First-principles data

- Pd2Au5Zn in Pbam, Ga substituting for Au (site 3 of 3), 1 in 20: HSE06 energy of substitution -1.07 eV
- CaAuInGa in Cmc21: PBEsol average volume per atom 21.2 Å³ per atom
- InRhCu10 in Cm: r2SCAN average volume per atom 12.5 Å³ per atom
- In7PAs4Sb2 in P1, neutral arsenic self-interstitial, 28-atom simulation cell, with respect to the elemental phases: r2SCAN (remark: doubtful) formation enthalpy 2.86 eV
- RbNiInCl6 in P312, (11-20) surface, d_slab = 12.7 Å: SOGGA (remark: doubtful: it includes the strain energy of another functional's geometry) surface formation energy 0.21 J/m2
- NaTlO2 in P63/mmc: r2SCAN a 3.351 Å, c-axis lattice parameter 11.24 Å
- PdIn4 in P4/nbm, (101) surface, 6.4 Å film: rMS-RPBEl (remark: doubtful: it includes the strain energy of another functional's geometry) surface formation energy 0.56 J/m2
- AlB3N3As in Pm, neutral nitrogen-site vacancy (site 2 of 3), 32 atoms per supercell: r2SCAN+rVV10 electronic density of states near the Fermi level (within about 0.4 eV) 0.091 states/eV per atom
- CaAg2GaS4 in I-42m, Te substituting for S, 1 in 16: r2SCAN a 6.937 Å, c-axis lattice parameter 7.147 Å, ⟨dNN⟩ (dopant site, 3-fold coordination) 2.696 Å, per-atom volume change ΔV/V0 2.860 %
- beta-InSe in P63/mmc, Zr substituting for In, 1 in 16: r2SCAN+D3(BJ) a 4.050 Å, c-axis lattice parameter 16.68 Å, ⟨dNN⟩ (dopant site, 4-fold coordination) 2.679 Å, per-atom volume change ΔV/V0 -0.645 %
- VWGeSi3 in P4mm, (110) surface, 6.8 Å film: HSE06 calculated E_gap 0.00 eV
- ordered Sb2Se1.5Te1.5, two-dimensional crystal: PBEsol calculated largest gap near EF 0.538 eV, calculated HOMO-LUMO gap 0.538 eV
- NaZr2AsTe2 in R-3m: r2SCAN average volume per atom 25.3 Å³ per atom
- BaMgBiH in P3m1, (11-20) surface, d_slab = 4.8 Å: HISS ionization potential 4.07 eV
- K2NiF4-type Ba2ZrO4, (100) surface, d_slab = 6.3 Å: WC ionization potential 3.17 eV
- Y5Si3 in Fmmm, gallium substituting for silicon (10-fold site), sublattice concentration 1/12: optB88-vdW electronic density of states near the Fermi level (within about 0.4 eV) 1.100 states/eV per atom
- stannite Cu2ZnGeSe4: r2SCAN a 5.584 Å, c-axis lattice parameter 11.18 Å [expt.: a = 5.622, c = 11.06 Å (stannite, 300 K)]
- Ni2AgTe3 in P-3m1, S substituting for Te, 1 in 18: r2SCAN+rVV10 (remark: doubtful: it includes the strain energy of another functional's geometry) energy of substitution -0.50 eV
- AgNiSO4F in P-1: AM05 calculated HOMO-LUMO gap 0.599 eV
- AgHg2InS4 in Cm, (010) surface, 10.3 Å film: HSE06 calculated smallest valence-to-conduction band gap at the same k-point 1.768 eV
- anti-CdCl2-type Cs2O in R-3m: r2SCAN average volume per atom 34.4 Å³ per atom [expt.: volume 33.10 Å³/atom (diffraction)]
- alpha-Mg2C3, rhenium substituting for magnesium, sublattice concentration 1/16: PBEsol (remark: doubtful) total magnetic moment per cell 0.100 μ_B, maximum local spin moment 0.029 μ_B
- Ba2ZnPAs in P21/m: PBEsol calculated E_gap 0.30 eV
- eitelite Na2MgC2O6, gallium substituting for carbon, sublattice concentration 1/8: PBEsol energy of substitution 3.15 eV
- MgS in Pmmn, neutral Mg vacancy (site 2 of 2), 72-atom cell, S-rich: r2SCAN formation enthalpy 3.20 eV
- Fr2Ni3S4 in Fmmm, (110) surface, d_slab = 10.1 Å: HISS maximum local spin moment 0.825 μ_B
- Mg6S5Se in C2/m, arsenic substituting for selenium, sublattice concentration 1/6: WC total magnetic moment per cell 1 μ_B, maximum local spin moment 0.461 μ_B
- Y3ZnAl2 in P4/mmm, Si substituting for Al, 1 in 8: r2SCAN a 3.559 Å, c-axis lattice parameter 10.87 Å, ⟨dNN⟩ (dopant site, 8-fold coordination) 3.084 Å, per-atom volume change ΔV/V0 -0.733 %
- Sc3Zr, (0001) slab, approximately 8 Å thick, with Y on the outermost Sc sites: PBEsol vacuum work function 3.69 eV
- L12 FePd3 in Pm-3m, Be substituting for Pd, 1 in 24: r2SCAN energy of substitution -0.19 eV
- U2Co2Sn in P4/mbm, (100) surface, d_slab = 10.8 Å: PBEsol+SOC electronic density of states near the Fermi level (within about 0.2 eV) 1.963 states/eV per atom, maximum local spin moment 1.476 μ_B, maximum magnitude of the site-projected orbital moment 1.756 μ_B
- RhSn4 in Ccce: PET-OMAD-S (machine-learned potential) average volume per atom 22.6 Å³ per atom